Calculated properties

[r2SCAN+D3(BJ)-ATM] lanthanum zirconate [C2/m, #12]: ΔEf = -3.66 eV/atom; vs observed: La2Zr2O7 (Fd-3m): formation enthalpy = -4102 kJ/mol (powder, 298 K, high-temperature oxide melt drop solution calorimetry)
[HSE06] Ge2Si5C [Pmm2]: ΔEf = 0.20 eV/atom